{"formula": "orthorhombic BaSi2", "sg": "Pnma", "case": "-3% uniaxial strain along [010]", "xc": "r2SCAN meta-GGA", "a-axis lattice constant [angstrom]": 9.178, "cell length b [angstrom]": 6.548, "length of lattice vector c [angstrom]": 11.67, "ρ_calc [g cm⁻³]": 3.666, "average nearest-neighbor distance [angstrom]": 2.719, "smallest first-neighbour distance of barium [angstrom]": 3.384, "observed": "BaSi2 (Pnma): a = 8.92, b = 6.75, c = 11.57 Å (diffraction, on the paper's own axes); unstrained BaSi2 (orthorhombic BaSi2 type, Pnma): density = 3.54 g/cm³"}
{"formula": "tetragonal Ta₂Ru", "sg": "P4/mmm, no. 123", "xc": "r2SCAN meta-GGA", "a-axis lattice constant [angstrom]": 3.193, "length of lattice vector c [angstrom]": 9.684, "ρ_calc [g cm⁻³]": 15.57, "average nearest-neighbor distance [angstrom]": 2.762}
{"formula": "hexagonal Ca₄N₂ClI", "sg": "P-6m2, no. 187", "xc": "HSE06 hybrid DFT", "a-axis lattice constant [angstrom]": 3.725, "length of lattice vector c [angstrom]": 13.93, "ρ_calc [g cm⁻³]": 3.480, "average nearest-neighbor distance [angstrom]": 2.632, "smallest first-neighbour distance of calcium [angstrom]": 2.464, "d_max from Ca to its first coordination shell [angstrom]": 2.466}
{"formula": "Cd2Sn2P3Sb", "sg": "C2", "case": "+1.5% biaxial strain in the (010) plane", "xc": "r2SCAN meta-GGA", "a-axis lattice constant [angstrom]": 13.53, "cell length b [angstrom]": 5.957, "length of lattice vector c [angstrom]": 6.214, "ρ_calc [g cm⁻³]": 5.023, "average nearest-neighbor distance [angstrom]": 2.590, "smallest first-neighbour distance of cadmium [angstrom]": 2.585}
{"formula": "orthorhombic Al₂Ga₂SbAs₃", "sg": "Pmm2, no. 25", "case": "biaxially strained by +1.5% in the (001) plane", "xc": "HSE06 hybrid DFT", "a-axis lattice constant [angstrom]": 4.168, "cell length b [angstrom]": 4.169, "length of lattice vector c [angstrom]": 11.42, "ρ_calc [g cm⁻³]": 4.519, "average nearest-neighbor distance [angstrom]": 2.509, "smallest first-neighbour distance of antimony [angstrom]": 2.617}
{"formula": "rhombohedral In₂Al₅P₃As₄", "sg": "R3m, no. 160", "xc": "DFT (PBEsol)", "a-axis lattice constant [angstrom]": 4.030, "length of lattice vector c [angstrom]": 69.24, "ρ_calc [g cm⁻³]": 3.873, "average nearest-neighbor distance [angstrom]": 2.443}
{"formula": "delafossite ScCuO₂", "sg": "R-3m, no. 166", "xc": "r2SCAN meta-GGA", "a-axis lattice constant [angstrom]": 3.224, "length of lattice vector c [angstrom]": 17.10, "ρ_calc [g cm⁻³]": 4.548, "average nearest-neighbor distance [angstrom]": 1.902, "smallest first-neighbour distance of scandium [angstrom]": 2.123, "d_max from Sc to its first coordination shell [angstrom]": 2.123, "observed": "a = 3.22, c = 17.099 Å (delafossite)"}
{"formula": "tetragonal LuMgNO", "sg": "P4/mmm, no. 123", "case": "biaxially strained by +3% in the (110) plane", "xc": "r2SCAN meta-GGA", "a-axis lattice constant [angstrom]": 3.287, "length of lattice vector c [angstrom]": 4.598, "ρ_calc [g cm⁻³]": 7.670, "average nearest-neighbor distance [angstrom]": 2.272, "smallest first-neighbour distance of magnesium [angstrom]": 2.272, "d_max from Mg to its first coordination shell [angstrom]": 2.375}
{"formula": "trigonal Sc₂H₂ClBr₃", "sg": "P3m1, no. 156", "xc": "HSE06+D3", "a-axis lattice constant [angstrom]": 3.556, "length of lattice vector c [angstrom]": 13.95, "ρ_calc [g cm⁻³]": 3.991, "average nearest-neighbor distance [angstrom]": 2.388}
{"formula": "orthorhombic PdSnSb₂", "sg": "Cmmm, no. 65", "xc": "r2SCAN meta-GGA", "a-axis lattice constant [angstrom]": 5.736, "cell length b [angstrom]": 8.273, "length of lattice vector c [angstrom]": 4.161, "ρ_calc [g cm⁻³]": 7.883, "average nearest-neighbor distance [angstrom]": 2.734}
{"formula": "orthorhombic SrCa₃S₄", "sg": "Cmmm, no. 65", "xc": "r2SCAN meta-GGA", "a-axis lattice constant [angstrom]": 8.186, "cell length b [angstrom]": 11.57, "length of lattice vector c [angstrom]": 4.091, "ρ_calc [g cm⁻³]": 2.880, "average nearest-neighbor distance [angstrom]": 2.868, "average distance from S to its 6 nearest neighbors [angstrom]": 2.894}
{"formula": "trigonal CsKCd₂As₂", "sg": "P-3m1, no. 164", "xc": "HSE06 hybrid DFT", "a-axis lattice constant [angstrom]": 4.563, "length of lattice vector c [angstrom]": 10.94, "ρ_calc [g cm⁻³]": 4.603, "average nearest-neighbor distance [angstrom]": 3.017}
{"formula": "orthorhombic Al₂PSb", "sg": "Pmc2₁, no. 26", "case": "biaxially strained by +0.5% in the (001) plane", "xc": "r2SCAN meta-GGA", "a-axis lattice constant [angstrom]": 4.121, "cell length b [angstrom]": 7.151, "length of lattice vector c [angstrom]": 6.738, "ρ_calc [g cm⁻³]": 3.457, "average nearest-neighbor distance [angstrom]": 2.459, "smallest first-neighbour distance of aluminum [angstrom]": 2.385}
{"formula": "orthorhombic perovskite lanthanum yttrium oxide", "xc": "r2SCAN meta-GGA", "a-axis lattice constant [angstrom]": 6.089, "cell length b [angstrom]": 8.527, "length of lattice vector c [angstrom]": 5.884, "ρ_calc [g cm⁻³]": 5.997, "average nearest-neighbor distance [angstrom]": 2.277, "smallest first-neighbour distance of yttrium [angstrom]": 2.241, "observed": "a = 5.89, b = 6.086, c = 8.511 Å (orthorhombic perovskite, Pbnm setting, on the paper's own axes)"}
{"formula": "Bi2OS2", "sg": "Ibam", "xc": "r2SCAN meta-GGA", "a-axis lattice constant [angstrom]": 6.871, "cell length b [angstrom]": 11.29, "length of lattice vector c [angstrom]": 5.733, "ρ_calc [g cm⁻³]": 7.438, "average nearest-neighbor distance [angstrom]": 2.459, "average distance from Bi to its 2 nearest neighbors [angstrom]": 2.343}
{"formula": "3R-niobium diselenide", "sg": "R3m, no. 160", "case": "biaxially strained by +0.5% in the (0001) plane", "xc": "r2SCAN+D3(BJ)", "a-axis lattice constant [angstrom]": 3.476, "length of lattice vector c [angstrom]": 19.11, "ρ_calc [g cm⁻³]": 6.250, "average nearest-neighbor distance [angstrom]": 2.601, "smallest first-neighbour distance of niobium [angstrom]": 2.599, "d_max from Nb to its first coordination shell [angstrom]": 2.604, "observed": "unstrained NbSe2 (3R, R3m): a = 3.45 Å; unstrained NbSe2 (P63/mmc): density = 6.3 g/cm³"}
{"formula": "orthorhombic CaLaIrNi", "sg": "Amm2, no. 38", "xc": "r2SCAN meta-GGA", "a-axis lattice constant [angstrom]": 4.141, "cell length b [angstrom]": 4.167, "length of lattice vector c [angstrom]": 10.68, "ρ_calc [g cm⁻³]": 7.752, "average nearest-neighbor distance [angstrom]": 2.713}
{"formula": "trigonal GaAlN₂", "sg": "P3m1, no. 156", "xc": "r2SCAN meta-GGA", "a-axis lattice constant [angstrom]": 3.145, "length of lattice vector c [angstrom]": 5.096, "ρ_calc [g cm⁻³]": 4.743, "average nearest-neighbor distance [angstrom]": 1.906, "smallest first-neighbour distance of gallium [angstrom]": 1.934, "d_max from Ga to its first coordination shell [angstrom]": 1.966}
{"formula": "monoclinic Si₆CSn₂Ge₃", "sg": "C2, no. 5", "case": "biaxially strained by +0.8% in the (001) plane", "xc": "r2SCAN meta-GGA", "a-axis lattice constant [angstrom]": 12.24, "cell length b [angstrom]": 5.541, "length of lattice vector c [angstrom]": 7.774, "ρ_calc [g cm⁻³]": 4.212, "average nearest-neighbor distance [angstrom]": 2.234, "smallest first-neighbour distance of germanium [angstrom]": 2.358}
{"formula": "orthorhombic MgZn₄Se₄Te", "sg": "Imm2, no. 44", "xc": "r2SCAN meta-GGA", "a-axis lattice constant [angstrom]": 4.113, "cell length b [angstrom]": 4.115, "length of lattice vector c [angstrom]": 29.02, "ρ_calc [g cm⁻³]": 4.931, "average nearest-neighbor distance [angstrom]": 2.497}
{"formula": "monoclinic Zn₂Y₂Cu₂As₃P", "sg": "Cm, no. 8", "case": "biaxially strained by -2% in the (001) plane", "xc": "r2SCAN meta-GGA", "a-axis lattice constant [angstrom]": 14.76, "cell length b [angstrom]": 3.980, "length of lattice vector c [angstrom]": 7.077, "ρ_calc [g cm⁻³]": 6.153, "average nearest-neighbor distance [angstrom]": 2.514, "smallest first-neighbour distance of yttrium [angstrom]": 2.811}
{"formula": "trigonal lithium hexafluorotitanate", "sg": "P-31m, no. 162", "xc": "r2SCAN meta-GGA", "a-axis lattice constant [angstrom]": 4.856, "length of lattice vector c [angstrom]": 4.429, "ρ_calc [g cm⁻³]": 3.227, "average nearest-neighbor distance [angstrom]": 1.908, "observed": "a = 4.88, c = 4.55 Å (Li2ZrF6 type, high-pressure phase)"}
{"formula": "tetragonal Ta₂VC₂Si", "sg": "I4mm, no. 107", "xc": "r2SCAN meta-GGA", "a-axis lattice constant [angstrom]": 2.996, "length of lattice vector c [angstrom]": 17.39, "ρ_calc [g cm⁻³]": 9.891, "average nearest-neighbor distance [angstrom]": 2.199}
{"formula": "tetragonal CsRbZnTe", "sg": "I-4m2, no. 119", "xc": "r2SCAN meta-GGA", "a-axis lattice constant [angstrom]": 6.229, "ρ_calc [g cm⁻³]": 3.996, "average nearest-neighbor distance [angstrom]": 3.815, "average distance from Zn to its 8 nearest neighbors [angstrom]": 3.815}
{"formula": "rhombohedral GePTe₃", "sg": "R-3, no. 148", "case": "biaxially strained by -3% in the (0001) plane", "xc": "rVV10", "a-axis lattice constant [angstrom]": 6.874, "length of lattice vector c [angstrom]": 22.34, "ρ_calc [g cm⁻³]": 5.300, "average nearest-neighbor distance [angstrom]": 2.587, "smallest first-neighbour distance of tellurium [angstrom]": 2.620, "d_max from Te to its first coordination shell [angstrom]": 2.641}
{"formula": "NaNO2", "sg": "Imm2", "xc": "DFT (PBEsol)", "a-axis lattice constant [angstrom]": 3.547, "cell length b [angstrom]": 5.418, "length of lattice vector c [angstrom]": 5.522, "ρ_calc [g cm⁻³]": 2.159, "average nearest-neighbor distance [angstrom]": 1.566, "smallest first-neighbour distance of oxygen [angstrom]": 1.267, "observed": "a = 3.665, b = 5.358, c = 5.67 Å (diffraction, on the paper's own axes), density = 2.168 g/cm³ (β, 298 K)"}
{"formula": "rhombohedral Hg₂Zn₃Se₄Te", "sg": "R3m, no. 160", "case": "biaxially strained by -1% in the (0001) plane", "xc": "r2SCAN meta-GGA", "a-axis lattice constant [angstrom]": 4.167, "length of lattice vector c [angstrom]": 52.30, "ρ_calc [g cm⁻³]": 6.593, "average nearest-neighbor distance [angstrom]": 2.531, "smallest first-neighbour distance of mercury [angstrom]": 2.632, "d_max from Hg to its first coordination shell [angstrom]": 2.649}
{"formula": "tetragonal barium tungstate", "xc": "r2SCAN meta-GGA", "a-axis lattice constant [angstrom]": 5.653, "length of lattice vector c [angstrom]": 12.66, "ρ_calc [g cm⁻³]": 6.323, "average nearest-neighbor distance [angstrom]": 1.952, "average distance from Ba to its 8 nearest neighbors [angstrom]": 2.765, "observed": "a = 5.63, c = 12.73 Å (H0_4 type), density = 6.4 g/cm³ (tetragonal)"}
{"formula": "Pb2SiGe3", "sg": "Cm", "xc": "r2SCAN meta-GGA", "a-axis lattice constant [angstrom]": 14.11, "cell length b [angstrom]": 4.276, "length of lattice vector c [angstrom]": 6.111, "ρ_calc [g cm⁻³]": 6.574, "average nearest-neighbor distance [angstrom]": 2.511, "β angle of the conventional unit cell [deg]": 115.2}
{"formula": "rhombohedral HgZnSSe", "sg": "R3m, no. 160", "case": "biaxially strained by -1% in the (0001) plane", "xc": "r2SCAN meta-GGA", "a-axis lattice constant [angstrom]": 4.029, "length of lattice vector c [angstrom]": 40.97, "ρ_calc [g cm⁻³]": 6.522, "average nearest-neighbor distance [angstrom]": 2.462, "smallest first-neighbour distance of mercury [angstrom]": 2.502, "d_max from Hg to its first coordination shell [angstrom]": 2.625}
{"formula": "monoclinic zirconium trisulfide", "sg": "P2₁/m, no. 11", "xc": "HSE06+D3", "a-axis lattice constant [angstrom]": 5.124, "cell length b [angstrom]": 3.620, "length of lattice vector c [angstrom]": 9.152, "ρ_calc [g cm⁻³]": 3.692, "average nearest-neighbor distance [angstrom]": 2.321, "β angle of the conventional unit cell [deg]": 96.74, "observed": "a = 5.12, b = 3.62, c = 8.98 Å (powder X-ray diffraction, on the paper's own axes), density = 3.66 g/cm³ (monoclinic, 298 K)"}
{"formula": "SiC", "sg": "P-6m2", "case": "+1% uniaxial strain along [11-20]", "xc": "r2SCAN+rVV10", "a-axis lattice constant [angstrom]": 3.079, "length of lattice vector c [angstrom]": 6.822, "ρ_calc [g cm⁻³]": 2.362, "average nearest-neighbor distance [angstrom]": 1.779, "smallest first-neighbour distance of carbon [angstrom]": 1.779, "d_max from C to its first coordination shell [angstrom]": 1.786, "observed": "unstrained SiC (phase not stated): density = 3160 kg/m³ (293 K, high purity)"}